At the r²SCAN level, tetragonal LaFeN2 [#122] shows a ΔHf of -0.77 eV per atom.

According to GGA-PBE, rhombohedral Li8MgGe [#166] has a magnetic moment per atom of 0.00 Bohr magnetons per atom.

According to r²SCAN+U, cubic CsMnBr3 [#221] has a density ρ of 4.45 g/cc and an energy above the convex hull of competing phases of 31 meV per atom. In the lab, CsMnBr3 (CsNiCl3 type, P63/mmc) shows a density of 4.33 g/cm³ (X-ray density).

At the HSE level, orthorhombic LiFeF4 [#65] shows a mean atomic volume of 11.1 A^3/atom.

At the r²SCAN+rVV10 level, Cu2Cr5Se8 [P-3m1] shows a mean atomic volume of 19.3 A^3/atom.

According to r²SCAN, MnVO3 [Cmcm] has a ΔHf of -2.30 eV per atom.

According to GGA-PBE, Ba2Fe(CN)6 [P-3] (compare: mixture) has a volume per atom (PBE) of 19.72 A^3/atom and an energy of formation calculated with the PBE functional of -0.351 eV per atom.

At the r²SCAN+U level, wurtzite MnO shows a ΔHf of -1.97 eV per atom. When MnO (Fm-3m) is measured, the formation enthalpy is -385.2 kJ/mol (powder, tabulated thermochemical value).

According to GGA-PBE, orthorhombic LiTa2W2B5 [#63] has a density ρ of 12.40 g/cc, an energy above the convex hull of competing phases of 60 meV per atom, a cohesive energy per atom of 7.05 eV per atom and a total DOS at the Fermi energy of 0.34 per eV per atom.

According to AFQMC on cohesion (with the RPA's size correction), tetragonal InBr [#99] has an auxiliary-field QMC cohesive energy E_coh of 2.75 eV per atom and a relative correlation contribution to the cohesive energy of 45 %.

According to r²SCAN, tetragonal NiPdHg4 [#123] has a shear modulus μ of 24 GPa and a modulus of elasticity in tension of 65 GPa.

At the r²SCAN level, tetragonal LaOsGe3 [#107] shows a shear modulus μ of 55.3 GPa and a modulus of elasticity in tension of 142 GPa.